Q: What does r2SCAN+rVV10 give for the (110) face of fergusonite yttrium tantalate (C2/c) (4.7 Å film)?
A: The theoretical E_g^dir is 4.951 eV.
Measurements on bulk YTaO4 (C2/c) find a band gap of 5.0 eV (transmittance).

Q: What does mBEEF give for Bi on the Fe site in iron monoboride (Cmcm) (1 in 12)?
A: The near-Fermi-level density of states (DOS, window half-width ≈ 0.4 eV) is 0.498 states/eV per atom, the spin polarization near the Fermi level is -31.42 %, the net spin magnetisation per cell is 19.28 Bohr magnetons and the maximum atom-resolved spin moment is 2.188 Bohr magnetons.

Task: estimate the r2SCAN+SOC result for a neutral Pd vacancy (site 1 of 3) in PtPd3Ni4Si8 (Pm) (32-atom cell).
Answer: near-Fermi-level density of states (DOS, window half-width ≈ 0.4 eV) 0.271 states/eV per atom

Task: estimate the PET-MAD-S 1.6 (machine-learned potential) result for the (010) face of aluminum antimonide (Cm) (8.0 Å film).
Answer: surface energy σ 0.11 J/m2

Task: estimate the r2SCAN+D3(BJ)-ATM+SOC result for Ce2CuPtIn (Pmc21).
Answer: theoretical E_g 0.00 eV

Task: estimate the BEEF-vdW result for Ru on the Co site in TaCoGe (F-43m) (1 in 8).
Answer: substitution energy 1.27 eV

Q: What does PBEsol+DMFT give for Cd on the Ga site (site 7 of 7) in Ti5Ga11 (P4mm) (9.09% Cd)?
A: The largest long-lived d-shell local moment in the paramagnetic state is 0.205 Bohr magnetons and the max. d-shell μ_inst is 1.661 Bohr magnetons.

Task: estimate the DFT-HSE06 result for the (110) face of L21 ZrCo2Al (8.5 Å film).
Answer: total magnetic moment per atom 0.50 μB per atom

Task: estimate the mTASK result for I on the S site (site 2 of 3) in AgCu2PS4 (Pmn21) (1 in 16).
Answer: net spin magnetisation per cell 0.995 Bohr magnetons and maximum atom-resolved spin moment 0.250 Bohr magnetons

Q: What does DFT-PBEsol give for the (010) face of Hf5Zn (Cmmm) (6.5 Å film)?
A: The near-Fermi-level density of states (DOS, window half-width ≈ 0.2 eV) is 1.818 states/eV per atom.

Q: What does MACE-MPA-0 (machine-learned potential) give for PtAuAg2 (P-6m2)?
A: The G_H is 38.29 GPa, the E_Hill is 104.7 GPa, the stiffness matrix element C11 is 202.3 GPa, the stiffness matrix element C12 is 113.5 GPa, the stiffness matrix element C13 is 87.25 GPa and the stiffness matrix element C33 is 201.0 GPa.

Q: What does DFT-HSE06 give for the (100) face of TaIr (I41/amd) (9.7 Å film)?
A: The theoretical E_g is 0.00 eV.